DFT results

Within DFT (r2SCAN), Cu1 K2 Li1 Se2 [P-4m2] is found to have a density of 3.63 g cm⁻³, an energy above the convex hull of competing phases of 33 meV atom⁻¹ and a cohesive energy of 3.12 eV atom⁻¹.
F6 Li1 Mn1 Mo1 [P-31c] was studied in DFT (r2SCAN), where its maximum local magnetic moment equals 4.26 Bohr magnetons, its saturation magnetization equals 0.22 T and its energetic preference for ferromagnetism over the lowest-lying alternative ordering equals -29 meV per magnetic atom.
Bi2 Eu1 I1 O4 [P4/mmm] was studied in DFT (r2SCAN), where its net magnetization equals 0.00 μB/atom.
Within r2SCAN+rVV10, Be3N2 [R3m] is found to have an average volume per atom of 6.8 Å³ per atom. Measurements on Be3N2 (Ia-3) find a volume of 6.75 Å³/atom (diffraction).